DFT results

crystal	space group	case	measured	theory	result
Sc6AlInN8	P2/m, monoclinic	-	-	DFT (PBE)	ΔH_mix relative to Sc3InN4 (R-3m) and Sc3AlN4 (R-3m) 17.95 meV atom⁻¹
CSi3	R3m	(11-20) surface, 6.8 Å film	-	MEAM (force field)	E_surf 1.98 J m⁻²
AgCuAl2	P2/m, monoclinic	neutral Cu monovacancy, periodic cell with 32 atoms	-	DFT (PBE)	mean density of states in a window of roughly ±0.4 eV centred on E_F 0.355 states/eV per atom
ordered Mg0.5Zn0.5O	P3m1, trigonal	(11-20) face, d_slab = 6.5 Å	-	DFT (r2SCAN)	E_surf 1.35 J m⁻²
GeSi2N4	Pm	neutral Ge vacancy (site 2 of 2), 28-atom cell	-	PBEsol+D3(BJ)	net μ_spin per cell 3.999 Bohr magnetons; maximum site-projected spin moment 0.926 Bohr magnetons
GeSiO4	P-421m	(100) surface, 8.7 Å film	-	revPBE	electron affinity 5.38 eV
FeCoNi	P3m1, trigonal	Pt substitutional on Fe, sublattice concentration 1/9	-	DFT (PBEsol)	mean density of states in a window of roughly ±0.4 eV centred on E_F 1.201 states/eV per atom; degree of spin polarisation around E_F -49.75 %; net μ_spin per cell 40.79 Bohr magnetons; maximum site-projected spin moment 2.439 Bohr magnetons
TaAsO	P21/c	(010) surface, 5.6 Å film	-	DFT (r2SCAN)	ionization energy 4.86 eV
Cu2Al3	P-3m1, trigonal	(10-10) face, d_slab = 7.2 Å	-	DFT (PBE)	E_surf 1.39 J m⁻²
Ba4Sr	I4/m	-	-	PET-MAD-S 1.6 (machine-learned potential)	B_0 8 GPa
CaBGeP	P4/nmm, tetragonal	(100) face, d_slab = 8.0 Å	-	DFT (PBEsol)	mean NN distance 2.189 Å; geometric slab thickness excluding atomic radii 6.368 Å; closest atom–atom distance 1.818 Å
ZrTi2N3	P-3m1, trigonal	Bi substitutional on Zr, sublattice concentration 1/4	-	vdW-DF2	mean density of states in a window of roughly ±0.4 eV centred on E_F 0.391 states/eV per atom
RbHgF3	Pm-3m, cubic	-	volume 17.86 Å³/atom (diffraction)	WC	atomic volume 18.8 Å^3/atom
HfZrSe4	P-3m1	P substituting for Se (site 4 of 4), 1 in 24	-	PBE+D3(BJ)	substitution energy E_sub 1.79 eV
GaAl2As3	P3m1, trigonal	-	-	DFT (LDA)	computed largest spacing between adjacent energy levels near the Fermi level 0.756 eV; computed energy separation between the highest filled and lowest empty states 0.756 eV
PbGe5	C2/m, monoclinic	(001) face, d_slab = 9.8 Å	-	PET-OMat-S (machine-learned potential)	E_surf 0.83 J m⁻²